## gray tin (Sn)
LDA results
remark: without LO-TO splitting
highest zone-center phonon frequency: 195 cm-1
experimental value: Sn (alpha (diamond cubic), Fd-3m): highest zone-centre phonon 196.7 cm⁻¹ (film, 300 K, Raman mapping)

## InGa<sub>3</sub>O<sub>6</sub> (Cm), under biaxial strain of +4.5% in the (001) plane
GFN1-xTB (tight binding) results
volume: 12.6 Å³/atom

## CdZnHf<sub>4</sub>O<sub>10</sub> (Amm2)
MACE-MPA-0 (machine-learned potential) results
lowest optical phonon at the zone centre (negative if imaginary): 24.72 cm⁻¹

## C15 TiCo<sub>2</sub> (Fd-3m)
PBEsol results
density of states within about 0.2 eV of the Fermi level: 1.372 states/eV per atom

## CaSnMoO₆ (#149)
PBEsol results
remark: doubtful
hole mass (harmonic mean over directions): 4.050 m_e

## SnMgTe<sub>2</sub> (R-3m), at 3 GPa
r2SCAN+D3(BJ) results
remark: doubtful
density of states within about 0.2 eV of the Fermi level: 0.048 states/eV per atom

## Sr2SnZrO6 (I4/m)
r2SCAN results
remark: doubtful: it includes the strain energy of another functional's geometry
formation energy: -3.09 eV/atom

## PbSrHfSnO<sub>6</sub> (Pmmm), at 6 GPa
PBE results
remark: doubtful
mean electron effective mass: 0.51 m_e

## KLaHf<sub>2</sub>O<sub>6</sub> (P4/mmm)
r2SCAN results
remark: doubtful
mean electron effective mass: 1.15 m_e

## ZrTi<sub>3</sub>O<sub>8</sub> (P2), +0.8% [001] uniaxial strain
r2SCAN results
longest distance from O to its first shell of neighbours: 2.200 Å
mean transverse strain: -0.245 %

## Ti2S3Se (P3m1)
LDA results
remark: doubtful
density of states within about 0.2 eV of the Fermi level: 0.360 states/eV per atom

## Pb2TiRuO6 (P4/mmm)
SevenNet-0 (machine-learned potential) results
lowest optical phonon at the zone centre (negative if imaginary): -112.9 cm⁻¹